Simulation summary

Task: estimate the DFT-r2SCAN result for gallium(II) sulfide [Pnnm, #58] (+2% uniaxial deformation along [100]).
Answer: mean atomic volume 23 Å^3/atom
Experimentally, unstrained GaS (P63/mmc) has a volume of 21.57 Å³/atom (diffraction).

Task: estimate the PET-MAD-S 1.6 (machine-learned potential) result for rock-salt tin telluride (+2% uniaxial deformation along [110]).
Answer: mean atomic volume 33 Å^3/atom
In experiments on unstrained SnTe (Fm-3m), the volume is 31.11 Å³/atom (diffraction).

Task: estimate the SOGGA result for Mg$_2$ZnCdSe$_4$ [Cm, #8] (+1% isotropic strain within the (010) plane).
Answer: mean atomic volume 26 Å^3/atom

Task: estimate the DFT-PBEsol result for Cd$_2$Al$_2$SiGeN$_6$ [P1, #1].
Answer: mean atomic volume 12 Å^3/atom

Q: What does DFT-PBEsol give for α-cristobalite germanium dioxide [P4$_1$2$_1$2, #92]?
A: The mean atomic volume is 15 Å^3/atom.
In the lab, GeO2 (P42/mnm) shows a volume of 9.21 Å³/atom (diffraction).

Task: estimate the SevenNet-l3i5 (machine-learned potential) result for Tl$_3$TeBr [C2/m, #12] (+1.5% isotropic strain within the (100) plane).
Answer: mean atomic volume 39 Å^3/atom

Q: What does MACE-MPA-0 (machine-learned potential) give for Ti$_4$ZnInO$_2$ [P-6m2, #187]?
A: The mean atomic volume is 14 Å^3/atom.

Q: What does MACE-MPA-0 (machine-learned potential) give for Na2CaCl4 [C2/m]?
A: The mean atomic volume is 27 Å^3/atom.

Task: estimate the PET-OMat-S (machine-learned potential) result for MgNiPd$_2$ [P4/mmm, #123].
Answer: mean atomic volume 14 Å^3/atom

Task: estimate the PET-MAD-S 1.6 (machine-learned potential) result for In2GaAs2Sb [P-3m1].
Answer: mean atomic volume 23 Å^3/atom

Q: What does OFR2 give for ZrAuGe2 [P4/nmm]?
A: The mean atomic volume is 18 Å^3/atom.

Task: estimate the DFT-HSE06 result for KB3S5 [P1] (-1.2% uniaxial strain along [010]).
Answer: mean atomic volume 21 Å^3/atom

Q: What does DFT (LDA) give for Mg$_3$SSe$_2$ [Immm, #71] (+1% isotropic strain within the (001) plane)?
A: The mean atomic volume is 19 Å^3/atom.

Task: estimate the DFT-r2SCAN result for Ga5N2P3 [R3m].
Answer: mean atomic volume 17 Å^3/atom

Task: estimate the DFT-HSE06 result for Ba$_2$PdCuAl$_6$ [R-3m, #166].
Answer: mean atomic volume 23 Å^3/atom

Q: What does DFT-PBEsol give for SrSnAs [Cmcm, #63]?
A: The mean atomic volume is 28 Å^3/atom.

Task: estimate the DFT (LDA) result for PbGe3C2 [P3m1] (at 5 GPa).
Answer: mean atomic volume 16 Å^3/atom

Task: estimate the DFT-HSE06 result for lithium thiophosphate [I-42m, #121].
Answer: mean atomic volume 20 Å^3/atom

Task: estimate the DFT-r2SCAN result for strontium selenate [I4$_1$/amd, #141].
Answer: mean atomic volume 16 Å^3/atom
Experiment gives SrSeO4 (P21/c) a volume of 14.52 Å³/atom (diffraction).

Q: What does PBEsol+D3(BJ) give for KGaGeSe$_4$ [I-4, #82]?
A: The mean atomic volume is 28 Å^3/atom.

Task: estimate the DFT-PBEsol result for zinc-blende gallium arsenide (+1.2% uniaxial deformation along [111]).
Answer: mean atomic volume 23 Å^3/atom
Experimentally, unstrained GaAs (F-43m) has a volume of 22.59 Å³/atom (diffraction).

Task: estimate the PET-OMAD-S (machine-learned potential) result for Ba$_2$GaTaO$_6$ [Fm-3m, #225].
Answer: mean atomic volume 13 Å^3/atom

Q: What does Stillinger-Weber (force field) give for Cd$_2$Zn$_2$Se$_3$Te [Pm, #6]?
A: The mean atomic volume is 27 Å^3/atom.

Task: estimate the DFT-HSE06 result for tantalum trialuminide [P6$_3$/mmc, #194].
Answer: mean atomic volume 16 Å^3/atom
Experimentally, TaAl3 (I4/mmm) has a volume of 15.75 Å³/atom (293 K, diffraction).